Computed values

r2SCAN run on cristobalite-type boron arsenate finished: rigidity modulus = 47.1 GPa, Young's modulus = 111 GPa
r2SCAN run on intermetallic LiRuIn2 (Fm-3m), (110) surface finished: work function Φ = 4.2 eV
r2SCAN run on Ba2CaO3 (P-3m1), interstitial Ni finished: binding energy E_b of one inserted Ni atom = -2.18 eV, excess volume of the cell with one added Ni atom over the pristine cell = 32.9 Å3, net cell magnetic moment change ΔM for one added Ni atom = 0.00 Bohr magnetons
r²SCAN+rVV10 run on Al7InO48Si16 (P1), (010) surface finished: specific surface energy = 0.1 J/m^2
HSE06 run on C-type yttria finished: computed smallest direct gap = 5.72 eV, bandgap calculated with spin–orbit coupling (SOC) = 5.68 eV, volumetric mass density = 5.05 g/cm3, energy relative to competing phases = -580 meV atom⁻¹ [experiment: band gap = 5.5 eV (bixbyite), band gap = 5.6 eV (approximate), density = 5.031 g/cm³ (cubic)]
r2SCAN run on BLaO6W (P21), (11-1) surface finished: specific surface energy = 0.8 J/m^2
r²SCAN+rVV10 run on C8F8N8S7SeSn8 (Cm) finished: rigidity modulus = 8 GPa, Young's modulus = 21 GPa
r²SCAN+rVV10 run on gallium selenide (Ga3Se4) (P-43m) finished: computed E_g = 0.0 eV
r²SCAN+rVV10 run on bismuth sulfide (Bi5S8) (F-43m), (311) surface finished: specific surface energy = 0.3 J/m^2
r2SCAN run on intermetallic Li5Bi (R-3m) finished: average volume per atom = 19 Å³ per atom
r2SCAN run on intermetallic Zr2Co2Ga (Immm), (001) surface finished: molecular NH3 adsorption energy (DFT, r2SCAN) = -1.08 eV
r2SCAN run on perovskite ErLaO3 finished: enthalpy of formation = -3.8 eV atom⁻¹
G0W0 with spin-orbit coupling run on K2NaGaAs2 (Ibam) finished: computed E_g = 2.0 eV
r2SCAN run on calcium tin oxide (Ca7Sn3O2) (Cmmm), (010) surface (remark: on (010), next to Ca and Sn) finished: dissociative adsorption barrier of gas-phase N2 (r2SCAN) = 1.03 eV, energy of dissociatively adsorbed N2 with adjacent fragments, using the r²SCAN functional = -0.55 eV
r2SCAN run on orthorhombic nickel monosilicide (Pnma), aluminum interstitial (remark: with one Ni atom pushed out of its site, with the framework broken) finished: binding energy E_b of one inserted Al atom = -1.96 eV
HSE06 run on GaSSi (R-3m) finished: average volume per atom = 23 Å³ per atom
r2SCAN run on CaMg3O12Si4 (C2) finished: enthalpy of formation = -3.1 eV atom⁻¹
r²SCAN+rVV10 run on Ag2CdGeSe4 (I-4), (001) surface (remark: may be polar) finished: specific surface energy = 0.6 J/m^2
r2SCAN run on calcium titanium cobalt germanide (CaTi7Co16Ge8) (Fm-3m) finished: enthalpy of formation = -0.4 eV atom⁻¹
r²SCAN+U run on B2HfNi5O10 (Pbam) finished: net magnetization = 0.0 Bohr magnetons per atom
the study of a defect (r²SCAN, against HSE06's band edges) run on magnesium titanium nitride (MgTiN2) (R-3m), substitutional indium on the titanium site finished: defect formation enthalpy at mid-gap E_F under the growth conditions most favourable to the defect = 2.72 eV
r²SCAN+U+rVV10 run on zirconium vanadium oxide (Zr4VO8) (C2) finished: largest atom-resolved magnetic moment = 2.02 Bohr magnetons, μ_0M_s = 0.00 T, Fermi-level spin polarization magnitude = 0.00 %, magnetic energy difference ΔE = E_other − E_FM (lowest-energy other order) = -7 meV per magnetic atom
r²SCAN+rVV10 run on MgCdTeS (R3m) finished: rigidity modulus = 16 GPa, Young's modulus = 43 GPa
RPA on RPBE's orbitals, for r²SCAN+rVV10's lowest face run on Ti3AlB4 (Pmmm) finished: surface formation energy calculated within the random-phase approximation (RPA) = 1.92 J/m^2